Calculated properties

With WC, we obtain for a (11-20)-oriented Al3As2Sb surface (P3m1) (6.3 Å film) an IP of 5.04 eV.
Calculations on the (010) surface of Ta2O5 (Pmmn) (13.0 Å film) with PBE yield an IP of 5.51 eV.
With r2SCAN+D3(BJ), we obtain for a sheet of BiSb3Se2Te4 (Cm) (2 layers) (remark: doubtful) an IP of 4.95 eV.
With rev-vdW-DF2, we obtain for a sheet of Sb4S3Se3 (Pmc21) (2 layers) (remark: doubtful) an IP of 5.45 eV.
Calculations on the (001) surface of ZrTiO4 (P21) (10.1 Å film) with PBEsol yield an IP of 4.32 eV.
Calculations on a nanosheet of SSeSn2 (P2_1/m) (2 layers) with PBE0@PBE yield an IP of 4.83 eV.
Calculations on a (010)-oriented AlIn2PSb2 surface (Cm) (6.6 Å film) with LDA yield an IP of 5.15 eV.
Calculations on a (11-20)-oriented C2HfSi surface (R3m) (8.2 Å film) with PBEsol yield an IP of 3.84 eV.
With HSE06@PBE, we obtain for a (11-20)-oriented MgO2Zn surface (P3m1) (9.8 Å film) an IP of 7.23 eV.
With PBE, we obtain for a (100)-oriented Ag2S surface (Cmcm) (9.3 Å film) an IP of 5.65 eV.
With PBE, we obtain for a (11-20)-oriented CuLuS2 surface (P3m1) (7.6 Å film) an IP of 4.55 eV.
Calculations on a nanosheet of Al2H8Mg (P-3m1) (1 layer) with LDA yield an IP of 7.71 eV.
With HSE06, we obtain for a (11-20)-oriented In2S3 surface (R-3) (9.7 Å film) an IP of 7.22 eV.
With HSE06, we obtain for a (100)-oriented Al2AsGa3Sb4 surface (Imm2) (4.3 Å film) an IP of 5.38 eV.
With PBE0@PBE, we obtain for a (100)-oriented alpha-cristobalite GeO2 surface (7.5 Å film) an IP of 9.34 eV.
Calculations on a nanosheet of HfS3SeZr (Pm) (2 layers) with PBE0@PBE yield an IP of 6.83 eV.
Calculations on a (11-20)-oriented Al2AsSb surface (R3m) (8.5 Å film) with PBE yield an IP of 5.05 eV.
As measured, CdS (P63mc) has an ionisation energy of 7.26 eV (photoemission). Calculations on a (10-10) slab of greenockite (CdS) (3.6 Å film) with revPBE+D3(BJ) yield an IP of 5.61 eV.
With PBEsol, we obtain for a (11-20)-oriented AlAs2B3P2 surface (R3m) (8.5 Å film) an IP of 5.12 eV.
With rev-vdW-DF2, we obtain for a nanosheet of Ga3InSe4 (Cm) (1 layer) (remark: doubtful) an IP of 6.11 eV.
With PBE0@PBE, we obtain for a (010)-oriented Al3As3GaSb surface (Cm) (8.1 Å film) an IP of 5.82 eV.
With LDA, we obtain for a (11-20)-oriented GaN2Sc surface (P3m1) (5.1 Å film) an IP of 4.39 eV.
Calculations on a nanosheet of Hf2S2Se4Zr (Cm) (2 layers) with optB88-vdW (remark: doubtful) yield an IP of 6.10 eV.
Experimentally, AlSb (phase not stated) has an ionisation energy of 5.22 eV (photothreshold). With HSE06@PBE, we obtain for a (11-20)-oriented wurtzite AlSb surface (13.1 Å film) an IP of 5.19 eV.